3C-silicon carbide | DFT-PBEsol | lattice parameter a 4.356 Å | theoretical density 3.222 g/cm^3 | ⟨dNN⟩ 1.886 Å | mean nearest-neighbour (NN) distance of carbon for a coordination number of 4 1.886 Å [lab value: a = 4.359 Å (cubic, 300 K), density = 3.22 g/cm³ (β, X-ray density)]
TaWS2Se2 (P3m1, No. 156), neutral sulfur monovacancy (next to 3 Ta), relative to the pure elements, supercell of 24 atoms | PET-MAD-S 1.6 (machine-learned potential) (remark: doubtful: it includes the strain energy of another functional's geometry) | defect formation enthalpy ΔHf 3.33 eV
ZnCdAl4O8 (F-43m, No. 216) | DFT-PBEsol | formation enthalpy -2.59 eV/atom
chalcopyrite MgSnAs2 (I-42d) | PBE0 | calculated max. energy gap near EF 2.014 eV | calculated electronic gap between occupied and empty levels 2.014 eV
In2Al3As3P2 (Imm2, No. 44) | DFT-PBEsol | hole effective mass (harmonic mean over directions) 0.367 mₑ | mixing enthalpy with respect to Imm2 In2Al3P5 and Imm2 In2Al3As5 2.722 meV per atom
TiBiFe2O6 (R3, No. 146) | revPBE (remark: not the ground state) | highest spin moment of any atom 3.558 μ_B
ordered Cd0.5Zn0.5Se (P3m1, No. 156), (11-20)-oriented surface, 4.2 Å thin film | DFT-PBE | E_surf 0.18 J/m²
TiPdSi2 (Pmc2_1, No. 26), (010)-oriented surface, 4.8 Å thin film | DFT-PBE | E_vac − E_VBM 4.68 eV
zinc-blende SiGe (F-43m), (110) surface, 6.0 Å film, hydrogen-capped | DFT-PBE | calculated lowest direct band-gap energy E_dir 1.547 eV
FeO (iron(II) oxide) (P4_2/mmc, No. 131), (101)-oriented surface, 4.9 Å thin film | LDA+U (remark: not the ground state) | highest spin moment of any atom 3.718 μ_B
RuCoAl2 (Fm-3m), Zn substituting for Ru, 1 in 8 | WC | average DOS within approximately ±0.4 eV of the Fermi level 0.394 states/eV per atom
Ti2NBr (P-6m2, No. 187), (11-20)-oriented surface, 9.3 Å thin film | DFT-PBE | average DOS within approximately ±0.2 eV of the Fermi level 0.812 states/eV per atom
wolframite InTaO4 (P2/c), (001) surface, 7.8 Å film | DFT (r2SCAN) | E_vac − E_VBM 6.87 eV
α-lithium aluminate (R-3m, No. 166), (11-20)-oriented surface, 5.7 Å thin film | PBE+D3(BJ) | electron affinity (EA) 2.47 eV
LiI (P63mc), (10-10) surface, 11.9 Å film | hybrid DFT (HSE06) | calculated lowest direct band-gap energy E_dir 5.372 eV [lab value: LiI (P63mc): optical gap = 6.12 eV (film, exciton spectrum)]
Be2GaTi3 (P-3m1, No. 164) | DFT-PBEsol | average DOS within approximately ±0.4 eV of the Fermi level 0.676 states/eV per atom
InAl6 (C2/m) | PET-OMAD-S (machine-learned potential) | lowest q = 0 optical phonon frequency ν_opt (minus sign if imaginary) 55.18 cm⁻¹
Ba2TiO4 (barium orthotitanate) (I4/mmm, No. 139), (001)-oriented surface, 6.7 Å thin film | PET-OMat-S (machine-learned potential) | E_surf 0.32 J/m²
Hf3ZrSSe7 (Cm, No. 8) | DFT-PBE (remark: doubtful: the gap is so narrow that the bands may be inverted) | effective mass of electrons 0.41 mₑ
γ-gallium selenide | r2SCAN+D3(BJ) | atomic volume 24.5 Å³/atom [lab value: GaSe (P63/mmc): volume = 24.13 Å³/atom (diffraction)]
TaWMoS6, sulfur-site phosphorus (next to 1 Ta and 2 W) in a sheet, sublattice concentration 1/30 | DFT-PBEsol | average DOS within approximately ±0.4 eV of the Fermi level 0.348 states/eV per atom
ordered K0.2Na0.8Cl (Immm, No. 71) | DFT-PBEsol | lattice parameter a 4.030 Å | lattice parameter b 5.809 Å | unit cell dimension c 20.32 Å
MgCdZnO3 (P3m1), N substituting for O (next to 3 Cd and 3 Zn), 1 in 12 | DFT-PBEsol (remark: doubtful: the moment doesn't fit the electron count, so bands are partly filled on this k-mesh) | calculated max. energy gap near EF 0.547 eV | calculated electronic gap between occupied and empty levels 0.000 eV
B27 iron monoboride | DFT (r2SCAN) | magnetization M 0.96 μB/atom [lab value: saturation moment per atom = 0.56 μB (extrapolated to 0 K)]
BiSbSeTe2 (Cm, No. 8), (010)-oriented surface, 4.2 Å thin film | DFT-PBE | electron affinity (EA) 3.56 eV
Fe2Pt3Ni3 (P4mm, No. 99), nickel-site gold (next to 4 Fe, 6 Ni and 2 Pt), 8.33% Au doping | DFT-PBEsol | average DOS within approximately ±0.4 eV of the Fermi level 0.987 states/eV per atom | spin polarisation of the electronic states near the Fermi level -50.19 % | M_tot per cell 36.25 μ_B | highest spin moment of any atom 3.049 μ_B
Cd2Zn4S3Te3 (Cm, No. 8), cadmium-site mercury (next to 2 S and 2 Te), sublattice concentration 1/6 | HSE06@PBE | calculated max. energy gap near EF 1.346 eV | calculated electronic gap between occupied and empty levels 1.346 eV
HgZnS2 (P3m1), (11-20) surface, 7.9 Å film | DFT-PBEsol | ⟨dNN⟩ 2.330 Å | film thickness t from the outermost nuclear positions 6.598 Å | shortest nearest-neighbor distance 2.248 Å
HfZrO4 (P-4m2), N substituting for O (next to 2 Hf), under -1% of biaxial strain in the (001) plane, 12.5% N | DFT-PBE | M_tot per cell 1 μ_B | highest spin moment of any atom 0.436 μ_B
Ga3P2As (P3m1, No. 156), (11-20)-oriented surface, 3.9 Å thin film | HSE06@PBE | E_vac − E_VBM 5.85 eV
CSi3 (R3m, No. 160) | MS2 (remark: doubtful) | average DOS within approximately ±0.4 eV of the Fermi level 0.198 states/eV per atom
BaSrTi2O6 (BST50) (Cm, No. 8), neutral titanium monovacancy (site 2 of 2), 30-atom supercell | DFT-PBEsol | mean radial shift ⟨Δr⟩ of the defect's first neighbours (negative if inward) 0.120 Å | maximum displacement of a host atom from its unrelaxed position 0.191 Å